Computed values

When ordered AlAs0.2Sb0.8 (#44) (P = 1 GPa) is calculated with DFT-r2SCAN (remark: without LO-TO splitting), the ω_max(Γ) is 348 cm-1. We ran DFT-r2SCAN on ordered Cd0.5Zn0.5Se0.75Te0.25 (#6) (applied [001]–[010] shear of +6.75%) (remark: without LO-TO splitting) and found that its ω_max(Γ) is 207 cm-1. We ran DFT-r2SCAN on TlMgInI2Br4 (#5) (remark: without LO-TO splitting) and found that its ω_max(Γ) is 235 cm-1. We ran PET-OMat-S (machine-learned potential) on ZnTl2 (#140) (remark: without LO-TO splitting) and found that its ω_max(Γ) is 113 cm-1. When NbW (#227) (-2% strain applied along the [001] axis) is calculated with DFT-r2SCAN (remark: without LO-TO splitting), the ω_max(Γ) is 256 cm-1. We ran DFT-PBEsol on SnSi2CGe2 (Imm2) (remark: without LO-TO splitting) and found that its ω_max(Γ) is 523 cm-1. When YNi (#63) is calculated with DFT-HSE06 (remark: doubtful: it relaxed to a cell whose proportions differ from the given one's by over 8%; without LO-TO splitting), the ω_max(Γ) is 178 cm-1. We ran DFT-PBEsol on NbAg4 (#87) (under biaxial strain of -3% in the (001) plane) (remark: without LO-TO splitting) and found that its ω_max(Γ) is 201 cm-1. When BaCuAgSnGe (#5) (in the unit cell of BaAuAgSnGe) is calculated with PET-OMAD-S (machine-learned potential) (remark: without LO-TO splitting), the ω_max(Γ) is 173 cm-1. When HfRhNiZn (#119) is calculated with DFT-HSE06 (remark: without LO-TO splitting), the ω_max(Γ) is 198 cm-1. When RuCoPbO6 (P312) (at 8 GPa) is calculated with MACE-MPA-0 (machine-learned potential) (remark: without LO-TO splitting), the ω_max(Γ) is 607 cm-1. When MgSn4SeTe4 (#107) is calculated with PET-OMat-S (machine-learned potential) (remark: without LO-TO splitting), the ω_max(Γ) is 191 cm-1. We ran DFT-PBEsol on In6N4PAs (#156) (remark: without LO-TO splitting) and found that its ω_max(Γ) is 534 cm-1. We ran DFT-r2SCAN on ordered GaSb0.75P0.25 (#215) (-4.5% strain applied along the [111] axis) (remark: without LO-TO splitting) and found that its ω_max(Γ) is 337 cm-1. When InGaTe (#156) (-1% strain applied along the [0001] axis) is calculated with DFT-PBEsol (remark: without LO-TO splitting), the ω_max(Γ) is 136 cm-1. When CsCl-type LiPd (under biaxial strain of +3% in the (111) plane) is calculated with DFT-PBEsol (remark: without LO-TO splitting), the ω_max(Γ) is 414 cm-1. When Mg3SSe2 (#71) (P = 10 GPa) is calculated with DFT-PBEsol (remark: without LO-TO splitting), the ω_max(Γ) is 319 cm-1. We ran MACE-MPA-0 (machine-learned potential) on PbCdSnS3 (#156) (remark: without LO-TO splitting) and found that its ω_max(Γ) is 239 cm-1. When ordered Hf0.5Zr0.5STe (#156) is calculated with optPBE-vdW (remark: without LO-TO splitting), the ω_max(Γ) is 285 cm-1. When TiPt2 (#139) is calculated with DFT-PBEsol (remark: without LO-TO splitting), the ω_max(Γ) is 192 cm-1. When Al3NP2 (#186) (P = 5 GPa) is calculated with DFT-r2SCAN (remark: without LO-TO splitting), the ω_max(Γ) is 782 cm-1. We ran DFT-PBEsol on ZrTiCu (#123) (remark: without LO-TO splitting) and found that its ω_max(Γ) is 266 cm-1. We ran DFT-HSE06 on HfTiMoCu (P4mm) (on the lattice of HfTiMoPd) (remark: without LO-TO splitting) and found that its ω_max(Γ) is 260 cm-1. We ran DFT (LDA) on Zr2S (#194) (-1.5% strain applied along the [0001] axis) (remark: without LO-TO splitting) and found that its ω_max(Γ) is 344 cm-1. We ran DFT-PBEsol on CaAl2As2 (#166) (remark: without LO-TO splitting) and found that its ω_max(Γ) is 420 cm-1. We ran DFT-PBEsol on B2PAs (Pmc21) (+2.4% biaxial strain in the (001) plane) (remark: without LO-TO splitting) and found that its ω_max(Γ) is 747 cm-1. As measured, unstrained Sn (beta-Sn, body-centred tetragonal, I41/amd) has a highest zone-centre phonon of 125.1 cm⁻¹ (300 K, Raman scattering). We ran DFT (LDA) on beta-elemental tin (under biaxial strain of -0.8% in the (100) plane) (remark: without LO-TO splitting) and found that its ω_max(Γ) is 131 cm-1. When VCuNi (#187) (in the unit cell of VPtNi) is calculated with DFT-HSE06 (remark: doubtful: the cells may be in different spin or electronic states, so their differences needn't come from the stated change; without LO-TO splitting), the ω_max(Γ) is 219 cm-1. Experiment gives unstrained InSb (F-43m) a highest zone-centre phonon of 179.5 cm⁻¹ (300 K, THz-TDS and far-FTIR reflectivity). We ran DFT (LDA) on wurtzite indium monoantimonide (+0.75% strain applied along the [0001] axis) (remark: without LO-TO splitting) and found that its ω_max(Γ) is 182 cm-1. We ran SevenNet-0 (machine-learned potential) on YZrSn (#129) (remark: without LO-TO splitting) and found that its ω_max(Γ) is 120 cm-1. When HgPbS2 (#115) (P = 1.5 GPa) is calculated with N12 (remark: without LO-TO splitting), the ω_max(Γ) is 264 cm-1. We ran DFT (LDA) on SnCdS2 (#166) (in the unit cell of SnHgS2) (remark: doubtful: it relaxed to a cell whose proportions differ from the given one's by over 8%; without LO-TO splitting) and found that its ω_max(Γ) is 311 cm-1.